DFT results

At the LDA level, the point defect V_Fe⁰ (next to 8 Fe) in Fe5Co3 [Im-3m] (supercell size: 32 atoms) shows an average DOS within approximately ±0.4 eV of the Fermi level of 0.886 states/eV per atom, a spin polarization near the Fermi level of -43.63 %, a total magnetic moment per cell of 69.16 μ_B and a maximum local spin moment of 2.608 μ_B.

At the PBE level, In4As3P [Cm] shows a mean interatomic distance between phosphorus and its 4 nearest neighbouring atoms of 2.605 angstrom and a mean interatomic distance between arsenic and its 4 nearest neighbouring atoms of 2.663 angstrom.

In the lab, RuGe0.5Si0.5 (alloy, P213) shows a band gap of 0.2 eV (electrical transport). At the r2SCAN level, ordered RuGe0.5Si0.5 [P2_1] shows a calculated band-gap energy of 0.20 eV.

According to PBE, B1 RbF(001) (thickness t = 11.5 Å) has a conduction band minimum below the vacuum level of 0.83 eV.

According to PBE, the point defect Ga_Sb⁰ in ordered Ga0.5Al0.5Sb [C2/m] (supercell size: 32 atoms) has an average DOS within approximately ±0.4 eV of the Fermi level of 0.417 states/eV per atom.

At the PBE+rVV10L level, the (11-20) surface of BeGeAs2 [R3m] (3.8 Å film) shows an ionization potential (IP) of 5.31 eV.

At the PBEsol level, a (001) film of Ta3GeSi5 (t_film ≈ 13 Å, surface ∥ parent {0001}_hex, Sn replacing the outermost Si) shows an average DOS within approximately ±0.2 eV of the Fermi level of 0.628 states/eV per atom.

According to PET-OMat-S (machine-learned potential), HfTiGeSi3 [C2] (remark: without LO-TO splitting) has an ω_max(Γ) of 359 cm⁻¹.

At the PBE+D3(BJ) level, a sheet of TaSn2S5Se [Cm] (1-layer slab) shows a cleaving energy of 0.34 J m-2.

According to SevenNet-l3i5 (machine-learned potential), Li2ZnSi3(11-20) [P3m1] (thickness t = 6.1 Å) has a surface energy per unit area of 0.47 J m-2.

At the PBEsol level, a neutral P vacancy in SrCuP [P63/mmc] (24-atom cell, from the pure elements) shows an E_f of 3.68 eV.

According to PBE, Cd3S2Se(11-20) [P3m1] (thickness t = 4.3 Å) has an average nearest-neighbor distance ⟨dNN⟩ of 2.498 angstrom, a film thickness measured between the outermost atomic centers of 2.771 angstrom and a smallest interatomic separation of 2.473 angstrom.

According to PBEsol, a sheet of 1T-HfS2 [P-3m1] (2-layer stack) has a conduction band minimum below the vacuum level of 5.31 eV.

At the PBEsol level, the (001) surface of Ti2Pd3 [Cmcm] (9.1 Å film) shows a surface energy per unit area of 1.76 J m-2.

At the PBEsol level, a neutral Ti vacancy in BaTiO3 [Amm2] (under -1.6% of biaxial strain in the (001) plane, 30-atom cell) shows a mean radial displacement of the defect's first coordination shell (positive outward) of 0.175 angstrom and a maximum atomic displacement in the host lattice of 0.285 angstrom.

At the PBEsol level, the point defect P_Co⁰ in CaCo2P2 [I4/mmm] (supercell size: 25 atoms) (remark: doubtful) shows a total magnetic moment per cell of 4 μ_B.

According to PBE, B2 PdAl(110) (thickness t = 10.9 Å) has a workfunction of 4.80 eV.

At the rev-vdW-DF2 level, ordered Hf0.5Ti1.5N(010) [Amm2] (thickness t = 3.5 Å) (remark: doubtful: it includes the strain energy of another functional's geometry) shows a surface energy per unit area of 2.41 J m-2.

As measured, InGaS3 (P61) has a band gap of 2.73 eV (imaging spectroscopic ellipsometry). At the TPSS level, InGaS3 [R32] (remark: doubtful) shows a calculated largest energy gap near the Fermi level of 0.755 eV and a calculated electronic gap between occupied and empty levels of 0.755 eV.

According to r2SCAN, a sheet of Hf3Se5S has a conduction band minimum below the vacuum level of 4.93 eV.

As measured, BeO (P63mc) has an electron affinity of 1.5 eV. At the r2SCAN level, beta-BeO(100) (thickness t = 11.5 Å) shows a conduction band minimum below the vacuum level of 0.68 eV.

At the PBEsol level, BeTa2 [I4/mcm] shows an average DOS within approximately ±0.4 eV of the Fermi level of 0.693 states/eV per atom.

At the LDA level, the point defect Au_Ni in CaMgNi4 [F-43m] (1 in every 16 substituted) (remark: doubtful: it includes the strain energy of another functional's geometry) shows a substitution energy E_sub of -0.55 eV.

At the PET-MAD-S 1.6 (machine-learned potential) level, Cd3HgSeTe3 [R3m] shows a cell volume per atom of 33.7 Å³/atom.

According to PBE, the (110) surface of Na2S [Fm-3m] (6.8 Å film) (remark: doubtful: it includes the strain energy of another functional's geometry) has a surface energy per unit area of 0.40 J m-2.

At the r2SCAN level, a (110) film of EuO (approximately 9 Å thick) shows a maximum local spin moment of 6.674 μ_B.

According to rev-vdW-DF2, Co2Al5 [P63/mmc] has an average DOS within approximately ±0.4 eV of the Fermi level of 0.275 states/eV per atom.

At the PBE level, the (11-20) surface of SnSi3C2Ge2 [P3m1] (9.1 Å film) shows a conduction band minimum below the vacuum level of 4.37 eV.

According to LDA, ordered Ta0.5Nb0.5N(11-20) [P-6m2] (thickness t = 4.4 Å) has a workfunction of 3.94 eV.

At the SevenNet-0 (machine-learned potential) level, NbZrZn2 [Cmm2] shows a cell volume per atom of 17.7 Å³/atom.

At the r2SCAN level, a sheet of GaSe shows a conduction band minimum below the vacuum level of 3.42 eV.

At the PBE level, a (0001) film of Ag (thickness of about 7 Å, with substitution of the outermost Ag by Cu) (remark: doubtful) shows an average DOS within approximately ±0.2 eV of the Fermi level of 0.342 states/eV per atom.